Computed values

| Formula | Symmetry | System | Functional | Remark | Result | experiment |
|---|---|---|---|---|---|---|
| GaAlB2N4 | P3m1 | at 2 GPa | PBEsol | - | N(E) within ~0.2 eV of EF 0.354 states/eV per atom | - |
| Zn2Hg2SeTe3 | #6 | (001) biaxial strain, ε = -2% | PBE | - | longest Zn bond length in the first coordination shell 2.724 Å; ε⊥ (normal to the (001) plane) 1.400 % | - |
| Mo2W2ZrHf | #44 | (001) biaxial strain, ε = +0.75% | vdW-DF-C09 | - | cell volume per atom 18.1 Å³ per atom | - |
| B2NP | #156 | P = 6 GPa | GFN1-xTB (tight binding) | - | N(E) within ~0.4 eV of EF 0.195 states/eV per atom | - |
| BiCuTeSe | #26 | (100) biaxial strain, ε = +1% | PBE | doubtful | N(E) within ~0.2 eV of EF 0.094 states/eV per atom | - |
| AlSc2N3 | #71 | strained +4.5% in shear between [001] and [100] | PET-OMAD-S (machine-learned potential) | without LO-TO splitting | maximum zone-center phonon frequency (no LO-TO splitting) 655 cm-1 | - |
| Nb4MoN5 | #71 | - | PBEsol | - | N(E) within ~0.2 eV of EF 0.456 states/eV per atom | - |
| PbTiLa | #194 | - | MACE-MPA-0 (machine-learned potential) | without LO-TO splitting | maximum zone-center phonon frequency (no LO-TO splitting) 185 cm-1 | - |
| PdPBr | #19 | - | PBEsol | - | calculated smallest valence-to-conduction band gap at the same k-point 0.324 eV | - |
| B2 RuZr | #221 | - | PET-OMAD-S (machine-learned potential) | - | heat of formation -0.65 eV/atom | formation enthalpy -137 kJ/mol (calorimetry) |
| TiZrO4 | #8 | (001) biaxial strain, ε = +2% | PET-OMat-S+D3(BJ) (machine-learned potential) | doubtful | cell volume per atom 13.8 Å³ per atom | - |
| CoIrRuW | #47 | ε_[100] = +1.5%, uniaxial | optB88-vdW | without LO-TO splitting | maximum zone-center phonon frequency (no LO-TO splitting) 223 cm-1 | - |
| InTlNP | #160 | P = 6 GPa | PBEsol | - | unit cell dimension a 3.750 Å; unit cell dimension c 19.27 Å; ρ 7.731 g cm⁻³; average nearest-neighbor distance 2.281 Å; minimum first-shell distance around P 2.468 Å; longest P bond length in the first coordination shell 2.500 Å | - |
| Pb3STe2 | P-3m1 | - | PBE | - | Hill-averaged shear modulus GH 24.88 GPa; E_Hill 62.45 GPa; C11 73.57 GPa; C12 22.69 GPa; C13 31.95 GPa | - |
| antiferrodistortive TiSrO3 | - | ε_[001] = -1%, uniaxial | HSE06+D3(BJ)-ATM | - | calculated Eg 3.46 eV | unstrained TiSrO3 (perovskite, I4/mcm): band gap 3.22 eV (single crystal, 8 K, photoluminescence) |
| Mn7Co2Fe3 | #115 | - | PBEsol | - | heat of formation 0.00 eV/atom | - |
| wurtzite GaP | #186 | - | GW (G0W0@PBEsol) | - | calculated smallest valence-to-conduction band gap at the same k-point 2.134 eV | GaP (P63mc): band gap 2.19 eV (nanostructure, film, 10 K, photoluminescence excitation) |
| MoFe2B4 | Immm | - | PBEsol | - | cell volume per atom 8.1 Å³ per atom | volume 8.47 Å³/atom (diffraction) |
| CrNaO2 | #12 | - | PBEsol | - | cell volume per atom 10.0 Å³ per atom | - |
| Si2CSn | #25 | P = 6 GPa | PBE | - | cell volume per atom 16.8 Å³ per atom | - |
| La2TiBiO6 | P4/mmm | - | r2SCAN | doubtful: it includes the strain energy of another functional's geometry | heat of formation -2.59 eV/atom | - |
| HgCdBa2Te4 | #31 | - | PBEsol | - | heat of formation -0.98 eV/atom | - |
| PbSi3Ge4 | P3m1 | - | GFN1-xTB (tight binding) | - | lowest ω_opt(Γ) (< 0 if imaginary) 26.02 cm-1 | - |
| SrAs2O6 | P-31m | - | PBEsol | - | cell volume per atom 12.6 Å³ per atom | - |